Simulation summary

When Y2Ti4Co3N3 (C2/c) is calculated with r2SCAN meta-GGA, the magnetization M is 0.0 Bohr magnetons per atom.
When NiPt3 intermetallic (I4/mmm) is calculated with r2SCAN meta-GGA, the C_abs/V of a small sphere in water (400–700 nm) is 13 μm²/μm³ and the C_abs/V of a small sphere in water (700–1350 nm) is 2.6 μm²/μm³.
When Hf2RhAu intermetallic (P4/mmm) is calculated with r2SCAN meta-GGA, the reflectivity (450 nm) is 27 %, the reflectivity (550 nm) is 51 %, the reflectivity (633 nm) is 65 % and the reflectivity (650 nm) is 68 %.
When vanadium(IV) oxide (C2/m) is calculated with r2SCAN+U shifted to the HSE06 gap, the theoretical excess of the optical onset over the energy gap is 0.70 eV, the photon energy at which the direct absorption coefficient reaches 10 μm⁻¹ is 2.82 eV, the direct absorption coefficient at 589 nm is 0.00 per μm and the ideal PCE at 0.5 μm absorber thickness (direct transitions only) is 6.4 %.
Experimentally, Mg3(PO4)2 (P21/c) has a bulk modulus of 81.6 GPa (chopinite (Mg-sarcopside), Mg3(PO4)2-II, powder, 300 K, synchrotron energy-dispersive XRD). We ran r2SCAN meta-GGA on farringtonite tribasic magnesium phosphate (P21/c) and found that its incompressibility is 82 GPa.
When Y6Fe2Bi intermetallic (Immm) is calculated with r2SCAN meta-GGA, the μ_0M is 0.089 T and the P(E_F) is -10 %.
When Na3CrNp2S6 (C2/m) is calculated with r2SCAN meta-GGA, the energy above hull (E_hull) is 55 meV atom⁻¹, the cohesive energy E_c is 4.42 eV atom⁻¹, the calculated density is 4.91 g/cm^3 and the heat of formation with spin-orbit effects included is -1.625 eV atom⁻¹.
When Sc3Pu(BO3)4 (C2) is calculated with r2SCAN meta-GGA, the Pu atomic magnetic moment μ(Pu) is 4.47 Bohr magnetons.
We ran r2SCAN+U on radium cerium manganese oxide (Ra4CeMn3O12) (R-3m) and found that its m_h (∥ ab) is 3.7 mₑ and its hole effective mass along the c axis is 9.1 mₑ.
We ran r2SCAN+rVV10 on C15H13Cl2NO2 (P-1) and found that its average volume per atom is 10 A^3/atom.
We ran r2SCAN+rVV10 on indium aluminum antimonide (InAlSb2) (I-42d) and found that its conduction-band effective mass is 0.10 mₑ.
When Ta2PdPt9 intermetallic (P4/mmm) is calculated with r2SCAN meta-GGA, the CIE L* is 83, the a* (CIELAB colour) is 0.00, the CIE 1976 b* coordinate is 3 and the C*_ab is 3.
We ran r2SCAN meta-GGA on Sr2PtSbO6 (C2/m) and found that its m_e* (DOS) is 10 mₑ, its effective density of states in the conduction band at 300 K is 8.2e+20 per cm³, its energy offset of the next same-spin conduction band is 2.50 eV, its valence-band hole effective mass is 2.8 mₑ, its hole density-of-states effective mass is 5.9 mₑ and its N_V (300 K) is 3.6e+20 per cm³.
When strontium titanium hydride (SrTiH5) (Pnma) is calculated with r2SCAN meta-GGA, the energy offset ΔE to the next same-spin valence band is 0.00 eV.
We ran r2SCAN meta-GGA on HfZr2IrAu2Al3 (Amm2) and found that its DOS(E_F) is 0.44 per eV per atom.
We ran r2SCAN+rVV10 on potassium thallium lead sulfide (KTlPbS2) (C2/m) and found that its theoretical band gap is 1.3 eV.
We ran r2SCAN+U+rVV10 on potassium plutonium vanadium bromide (KPuVBr6) (P-31c) and found that its average volume per atom is 34 A^3/atom.
When InSb2Se (P21/m) is calculated with r2SCAN+rVV10, the DOS(E_F) is 0.22 per eV per atom.
When Sc6CoCu5 (Immm) is calculated with r2SCAN meta-GGA, the maximum integrated spin magnetization within an atomic sphere is 1.35 Bohr magnetons.
When C10H13BrO4S (P-1) is calculated with r2SCAN+rVV10, the hole effective mass m_h* at 10° to the [111] axis is 5.4 mₑ, the m_h at 5° to [100] is 15 mₑ and the hole effective mass m_h* at 9° to the [01−1] axis is 40 mₑ.
We ran r2SCAN meta-GGA on La2SbS5Br (Pnma) and found that its average volume per atom is 25 A^3/atom.
When Ba2P7Cl (P21/m) is calculated with r2SCAN+rVV10, the conduction-band effective mass is 0.62 mₑ.
When calcium gold fluoride (CaAu2F12) (C2) is calculated with r2SCAN+rVV10, the m_e* (9° from [101]) is 3.5 mₑ, the effective mass of electrons along the crystallographic b axis is 7.9 mₑ and the m_e* (26° from [10−1]) is 15 mₑ.
We ran r2SCAN meta-GGA on La2Ni4InSb3 (P-4m2) and found that its interband imaginary permittivity ε″ at 3 eV is 10 and its interband imaginary permittivity ε″ at 5 eV is 9.1.
We ran r2SCAN shifted to the HSE06 gap on RhSbO4 (P21/c) and found that its refractive index at 589 nm for light polarized at 28° to a is 2.40, its refractive index along the b axis at 589 nm is 2.43 and its n at 589 nm along the indicatrix axis 50° from the crystallographic c axis is 2.60.
When SrEuNiO2Br2 (I4mm) is calculated with r2SCAN+U, the effective mass of electrons in the (001) plane is 50 mₑ and the electron effective mass m_e* along the c direction is 8.3 mₑ.
When copper gallium molybdenum oxide (CuGaMo2O8) (C2/c) is calculated with r2SCAN meta-GGA, the minimum Mo–O interatomic distance is 1.79 Å, the minimum Ga–O interatomic distance is 1.92 Å and the minimum Cu–O interatomic distance is 2.05 Å.
We ran r2SCAN+rVV10 on C8H7ClO2Ru (P21/c) and found that its Ru-site V_zz is 10.6 ×10²¹ V/m², its asymmetry parameter η of the Ru EFG tensor is 0.74, its unsigned quadrupole coupling constant (QCC) of Ru is 118 MHz, its highest zero-field quadrupole resonance frequency of the Ru nuclei is 32.7 MHz, its Cl-site V_zz is 21.0 ×10²¹ V/m² and its asymmetry parameter η of the Cl EFG tensor is 0.06.
We ran r2SCAN meta-GGA on ScZrMn4 (F-43m) and found that its average volume per atom is 16 A^3/atom.
We ran r2SCAN meta-GGA on SrLaIr2Ga2 intermetallic (P-3m1) and found that its La 5d orbital occupancy per atom is 2.1, its band center ε_5d − E_F of occupied La states is -2.72 eV, its La 4f orbital occupancy per atom is 0.2, its band center ε_4f − E_F of occupied La states is -1.88 eV, its Ir 5d orbital occupancy per atom is 8.2 and its band center ε_5d − E_F of occupied Ir states is -2.33 eV.
When MnRhPdCu intermetallic (Pma2) is calculated with r2SCAN meta-GGA, the theoretical band gap is 0.0 eV.
We ran r2SCAN meta-GGA on Hf2CrPd9 (P4/mmm) and found that its average volume per atom is 16 A^3/atom.